Computed values

At the a test of r²SCAN+U's magnetic order (no splitting calculated) level, monoclinic vanadium trioxide shows an average altermagnetic spin splitting (HSE06) of 0.000 eV.
At the r2SCAN level, barium strontium zirconium oxide (Ba2SrZr2O7) (Cmc21) shows a calculated band gap of 4.05 eV.
According to r2SCAN, Chevrel-phase Mo6HgSe8 has a mean atomic volume of 21.6 Å³ per atom.
According to r2SCAN, AlEuHO2 (P4/mmm) has a maximum on-site magnetic moment of 6.78 Bohr magnetons, a magnetic polarization J of 1.56 T, a magnitude of the spin polarisation P at the Fermi energy of 100 % and an energetic preference for ferromagnetism over the lowest-lying alternative ordering of 8 meV per magnetic atom.
At the r2SCAN level, Na11Pd2Au7 intermetallic (C2/m) shows a density of 7.28 g cm⁻³, a formation energy ΔEcp relative to the most competing phases of 28 meV per atom, an atomisation energy per atom of 2.48 eV per atom and a DOS at the Fermi level of 0.27 per eV per atom.
At the r²SCAN+rVV10 level, indium tantalum sulfide (InTaS2) (P3m1) shows a formation energy of -0.91 eV per atom.
According to r²SCAN+U, CrCO3 (C2/m) has a density of 2.70 g cm⁻³ and a formation energy ΔEcp relative to the most competing phases of 245 meV per atom.
According to r2SCAN, sodium copper oxide (Na4Cu5O10) (C2/m) has a calculated band gap of 0.00 eV.
At the PBEsol+U+V (U and V by linear response) level, ferrosoferric oxide (I41/amd) (element: Fe) shows a largest atomic magnetic moment from PBEsol+U+V of 3.95 Bohr magnetons.
According to r2SCAN, Na2CuAu3 (R-3m) has a mean atomic volume of 18.6 Å³ per atom.
According to r2SCAN, manganese palladium fluoride (MnPdF6) (R-3) has a density of 4.70 g cm⁻³, a formation energy ΔEcp relative to the most competing phases of -65 meV per atom and an atomisation energy per atom of 3.79 eV per atom.
According to DD-r²SCANH, LiMg3P3O11 (Pnma) has a calculated band gap of 10.05 eV.
According to r²SCAN+rVV10, ReTaS2I2 (Imm2) has a magnetic moment per atom of 0.00 μ_B/atom.
According to an independent-particle absorption spectrum (r²SCAN+D3, shifted to HSE06's gap), LuSb3F12 (Cm) (gap: HSE06, wavelength: 589, thickness: 500) has an Abbe value of 42.7.
According to PBEsol, IrAl3 intermetallic (P63/mmc) (compare: elements) has a GGA-PBEsol bandgap Eg of 0.00 eV.
According to r2SCAN, Gd4GeO4 (I4/m) has a maximum on-site magnetic moment of 6.84 Bohr magnetons, a magnetic polarization J of 0.00 T and an energetic preference for ferromagnetism over the lowest-lying alternative ordering of -6 meV per magnetic atom.
At the r2SCAN level, calcium iron zirconium oxide (CaFe2ZrO6) (C2/c) shows a magnetic moment per atom of 0.00 μ_B/atom.
At the r2SCAN level, lithium strontium calcium fluoride (Li2SrCaF6) (P21/m) shows a magnetic moment per atom of 0.00 μ_B/atom.
At the r²SCAN+U level, MnFeTeO6 (P42nm) shows a density of 5.66 g cm⁻³.
According to r2SCAN, Cu2RbO2F (I41md) has a calculated band gap of 1.29 eV.
According to a Pourbaix diagram (r²SCAN, with tabulated energies of ions and oxides), hafnon (hafnium orthosilicate) has a log10 solubility (mol/kg) at pH 13 and 1 V of -4.8.
According to r2SCAN, cesium bismuth indium iodide (Cs2BiInI6) (Fm-3m) has a density of 4.51 g cm⁻³, a formation energy ΔEcp relative to the most competing phases of 31 meV per atom and an atomisation energy per atom of 2.42 eV per atom.
At the HSE06 level, barium lanthanum niobium oxide (Ba2LaNbO6) (C2/m) shows a mean atomic volume of 16.1 Å³ per atom. In the lab, it shows a volume of 16.10 Å³/atom (diffraction).
At the r2SCAN level, iron(II) hydroxychloride (R-3) shows a density of 3.26 g cm⁻³, a formation energy ΔEcp relative to the most competing phases of 34 meV per atom and an atomisation energy per atom of 4.07 eV per atom.
At the r2SCAN level, BeCaPN3 (Pna21) shows a magnetic moment per atom of 0.00 μ_B/atom.
According to r2SCAN, chromium(IV) oxide (I4/m) has a density of 4.02 g cm⁻³, a formation energy ΔEcp relative to the most competing phases of 87 meV per atom, an atomisation energy per atom of 5.15 eV per atom and a DOS at the Fermi level of 0.31 per eV per atom. As measured, CrO2 (P42/mnm) has a cohesive energy of 5.16 eV per atom. As measured, CrO2 (tetragonal, P42/mnm) has a density of 4.89 g/cm³ (298 K).
At the PBE level, chromium molybdenum oxide (CrMo2O6) (P21/c) shows a density of 5.79 g cm⁻³, an atomisation energy per atom of 5.87 eV per atom and a DOS at the Fermi level of 0.29 per eV per atom.
According to r2SCAN, barium hydroxide bromide (Pnma) has a formation energy of -2.21 eV per atom.
At the HSE06 level, potassium sodium palladium telluride (KNaPdTe2) (Imm2) shows a calculated band gap of 0.73 eV.
At the r2SCAN level, chromium nickel boride (CrNiB) (Cmcm) (NM calculation) shows a bulk modulus B0 of 277 GPa.
According to HSE06, half-Heusler NiScSb has a calculated band gap of 0.39 eV. Experimentally, NiScSb (F-43m) has a band gap of 0.38 eV (Arrhenius fit of resistivity).
At the PBE level, potassium iridium oxide (KIr2O6) (Fd-3m) shows a formation energy of -0.92 eV per atom.